When the (021) surface plane of Sc11Cu4Al9 (Cmmm) is calculated with DFT (r2SCAN), the surface energy per unit area is 1.59 J m-2. We ran DFT (r2SCAN) on pyrite-type CdO2 and found that its calculated density is 6.39 g/cm3, its energy relative to competing phases is 177 meV/atom and its energy of cohesion is 2.92 eV atom⁻¹. We ran r2SCAN with independent particles and HSE06's gap on Sr3Ga4O9 (P-1) (gap: HSE06, wavelength: 589, thickness: 500) and found that its spread of the absorption onset energy E_onset between polarisations is 0.20 eV, its linear absorption coefficient at a wavelength of 589 nm is 0.00 per μm, its maximum theoretical power conversion efficiency (PCE) of a solar absorber layer 500 nm thick is 0.0 %, its ion-clamped dielectric constant within the independent-particle approximation (IPA) is 2.99 and its Abbe number is 43.5. We ran DFT (r2SCAN) on Ti2WIn (Fm-3m) and found that its bulk modulus B0 is 159 GPa. When LiCu2Ga4 (P4/mmm) is calculated with DFT (r2SCAN), the r2SCAN electron-phonon resistivity at room temperature in the lowest-resistivity direction, including any SOC correction is 7.30 μΩ-cm. Experiment gives CeO2 (Fm-3m) a smallest direct gap of 3.27 eV (cubic fluorite, powder, UV-vis absorption), a band gap of 3.2 eV (fluorite, single crystal, UV-visible absorption) and a density of 7.3 g/cm³ (cubic). We ran hybrid DFT (HSE06) on fluorite CeO2 and found that its calculated direct band gap is 3.78 eV, its calculated band gap with SOC is 3.57 eV and its calculated density is 7.28 g/cm3. We ran r2SCAN+rVV10 on TlPb2Se3 (P-3m1) and found that its bulk modulus B0 is 49 GPa. We ran DFT (r2SCAN) on Sc2(CN2)3 (R-3c) and found that its largest eigenvalue of κ_lat (r2SCAN, phonon BTE, T = 300 K) is 6.68 W m⁻¹ K⁻¹. When alpha-VIr (Cmmm) is calculated with DFT (r2SCAN), the calculated density is 14.85 g/cm3, the energy relative to competing phases is -47 meV/atom, the energy of cohesion is 6.50 eV atom⁻¹ and the DOS at the Fermi level is 0.38 per eV per atom. When the (010) surface plane of CaPdSn2 (Cmcm) is calculated with DFT (r2SCAN), the surface energy per unit area is 0.62 J m-2. When the (0001) surface plane of Mg2Pd4AlSn (R-3m) is calculated with DFT (r2SCAN), the surface energy per unit area is 1.27 J m-2. When skippenite (Bi2TeSe2) (R-3m) is calculated with r2SCAN's bands fitted to HSE06's (with spin-orbit coupling), the bandgap of the input band structure (HSE06 with SOC) is 0.19 eV. When stannite-type Cu2MgSnS4 is calculated with HSE06 with spin-orbit coupling where it matters, at 300 K, the m*_DOS,e (HSE06) is 0.22 mₑ. We ran a model fitted to full electron-phonon transport (PBEsol, on bands fitted to HSE06's, with spin-orbit coupling) on Zn2SnS4 (I-42m) and found that its optimal orientation-averaged p-type S²σ from a model fitted to full e-ph matrix elements is 10 μW/(cm K²). We ran r2SCAN+U with independent particles and r2SCAN+U's gap, where absorption reaches 1 per μm on Cu3Nb2O8 (P-1) (remark: by direct transitions alone, 0.25 eV above the indirect gap) and found that its photon energy at which the absorption coefficient reaches 1 μm⁻¹ is 2.07 eV. We ran DFT (r2SCAN) on RaSiO3 (Pm-3m) and found that its mean atomic volume is 11.7 Å3/atom.